Within DFT (PBE), Ag (Cmcm) is found to have an electronic density of states near the Fermi level (within about 0.2 eV) of 0.249 states/eV per atom, an avg. Fermi velocity vF of 12.90 10⁵ m/s and an energy relative to the face-centred cubic (fcc) structure of 99.94 meV per atom.
Within PBE+D3, Li1 O3 P1 (R3m) is found to have a lowest zone-center optical phonon frequency (negative if imaginary) of -67.48 cm⁻¹.
Within DFT (PBEsol), TiO2-II is found to have an atomic volume of 10.2 Å³/atom. When TiO2 (P42/mnm) is measured, the volume is 10.39 Å³/atom (diffraction).
Ga1 Ge2 Sb1 Te5 (P3m1) (+1% (0001) biaxial strain) was studied in rev-vdW-DF2, where its cell length a equals 4.236 angstrom, its c-axis lattice parameter equals 16.52 angstrom, its ρ equals 6.303 g/cm³, its average nearest-neighbour interatomic distance equals 2.937 angstrom, its shortest center-to-vertex distance in the Sb coordination polyhedron equals 3.010 angstrom and its longest Sb bond length in the first coordination shell equals 3.199 angstrom.
Within PBE+U, Al2 Fe2 Mg1 O6 (Pnnm) is found to have a net magnetization of 0.00 μ_B/atom.
In2 N4 Sc1 Y1 (Cm) (+4.5% shear, axes [001] and [010]) was studied in GLLB-SC (remark: doubtful), where its hole eff. mass (directional harmonic avg.) equals 0.651 m0.
Within DFT-LDA, N5 Ti2 V1 Zr2 (R-3m) is found to have an electronic density of states near the Fermi level (within about 0.2 eV) of 0.471 states/eV per atom.
RuCo2NiSi4 (R-3m) was studied in DFT (PBE), where its atomic volume equals 11.4 Å³/atom.
Ag3 Co3 Fe2 (P4mm) was studied in DFT (PBE), where its electronic density of states near the Fermi level (within about 0.2 eV) equals 0.766 states/eV per atom and its largest atomic spin magnetic moment equals 2.866 μB.
Within DFT (PBE), Ag3 Cu3 Sn2 (Pmm2) (+2% (001) biaxial strain) is found to have an electronic density of states near the Fermi level (within about 0.2 eV) of 0.260 states/eV per atom.
Within DFT-LDA, Ge1 O6 Pb1 Ti2 (P4/mmm) (external pressure of 5 GPa) is found to have a calculated bandgap energy of 1.74 eV.
Within PW91, Bi1 Pb1 (P4/mmm) (remark: doubtful) is found to have an avg. Fermi velocity vF of 11.08 10⁵ m/s.
Within HSE06+D3(BJ), CeC3O6H3 (R3m) is found to have a net magnetization of 0.08 μ_B/atom.
Br1 N1 Ni1 Zn1 (R3m) was studied in DFT (r2SCAN) (remark: not the ground state), where its net magnetization equals 0.50 μ_B/atom.
Hf1 O6 Pb1 Sr2 (Pmm2) was studied in DFT (PBEsol), where its me* equals 0.26 m0.
Within DFT (r2SCAN), N3 Nb2 Ta1 (Pmn21) (+0.8% (001) biaxial strain) is found to have an electronic density of states near the Fermi level (within about 0.4 eV) of 0.076 states/eV per atom, a strain energy per atom of 3.408 meV per atom and an average of the two in-plane principal stresses (tension taken as positive) of 6.029 GPa.